| crystal | space group | system | theory | result | lab value |
|---|---|---|---|---|---|
| polar orthorhombic zirconium dioxide | - | Ca-on-Zr substitution, 1 out of 8 | DFT (PBEsol) | calculated maximum gap around the Fermi energy 3.643 eV; calculated energy separation between the highest filled and lowest empty states 0.000 eV | undoped ZrO2 (phase not stated): band gap 6.0 eV (298 K) |
| Mg3Zn5S7Se | P3m1 | Cd substituting for Zn (site 5 of 5), 1 in 15 | DFT (PBEsol) | calculated maximum gap around the Fermi energy 1.649 eV; calculated energy separation between the highest filled and lowest empty states 1.649 eV | - |
| In₂Al₂PAs₃ | Pmm2 | - | OFR2 | calculated maximum gap around the Fermi energy 1.057 eV; calculated energy separation between the highest filled and lowest empty states 1.057 eV | - |
| Ge₂Bi₂S₂Te₃ | R3m | - | N12 | calculated maximum gap around the Fermi energy 0.490 eV; calculated energy separation between the highest filled and lowest empty states 0.490 eV | - |
| 3R-ScCuO₂ | - | Si-on-O substitution, 1 out of 14 | DFT (PBEsol) | calculated maximum gap around the Fermi energy 1.076 eV; calculated energy separation between the highest filled and lowest empty states 0.000 eV | undoped ScCuO2 (3-layer polytype, R-3m): optical gap 3.88 eV (powder, UV-vis absorption spectra) |
| ZnBi₂MnO₆ | R3 | neutral native O interstitial, 30-atom simulation cell | HSE06 hybrid DFT | calculated maximum gap around the Fermi energy 2.188 eV; calculated energy separation between the highest filled and lowest empty states 2.188 eV; net spin magnetisation per cell 9 μB; maximum atom-resolved spin moment 2.695 μB | - |
| Mg₂SnSiAs₄ | I-4 | Ga-on-Mg substitution (site 2 of 2), 1 out of 10 | HSE06 hybrid DFT | calculated maximum gap around the Fermi energy 1.597 eV; calculated energy separation between the highest filled and lowest empty states 0.000 eV | - |
| Rb₅CuSb₂ | R-3m | - | HSE06 hybrid DFT | calculated maximum gap around the Fermi energy 1.219 eV; calculated energy separation between the highest filled and lowest empty states 1.219 eV | - |